* Gd3Y13O24 (gadolinium yttrium oxide) (P1, #1), interstitial S: r2SCAN meta-GGA binding energy of one added S atom -2.94 eV, volume that one added S atom takes up 17.8 Å³, change of the cell's net moment with one S atom added 0.00 μB
* Ga2 I8 Si1 (C2/m, #12): HSE06 hybrid DFT computed band gap 2.4 eV
* Y4ZrN5 (yttrium zirconium nitride) (Immm, #71): r2SCAN meta-GGA elongation of the equilibrium shape 1.01, flatness of the equilibrium shape 1.018, mean surface energy of the equilibrium shape 1.20 J/m², formation energy of a 5 nm particle -1.805 eV per atom, sphericity of the equilibrium shape 0.81
* Sr2CaP2 (Cmc21): r2SCAN meta-GGA electronic permittivity by r2SCAN 6.35
* hexagonal CrSi2: DFT-LDA magnetic moment 0.0 μB per atom
* YScMn3FeGe4 (Pmm2), (103) surface: r2SCAN meta-GGA surface energy 1.0 J/m²
* UB12 (Fm-3m): r2SCAN+rVV10 computed band gap 0.0 eV; vs experiment: band gap 0 eV (a metal, no gap)
* Fe1 O6 Sb1 V1 (P42nm, #102): HSE06 hybrid DFT computed band gap 3.1 eV
* In2SnTe (indium tin telluride) (P-4m2, #115), (1 1 3) facet: r2SCAN meta-GGA surface energy 0.4 J/m²
* RbMn4Se8 (rubidium manganese selenide) (R-3m, #166): r2SCAN meta-GGA formation energy -0.8 eV per atom
* WC-type ZrTe: r2SCAN meta-GGA density 7.49 g/cm³, energy above competing phases -26 meV/atom, cohesive energy 5.02 eV/atom, states at Fermi level 0.12 per eV per atom
* Cl1 Gd1 Si1 (P-3m1, #164): r2SCAN+rVV10 formation energy -1.6 eV per atom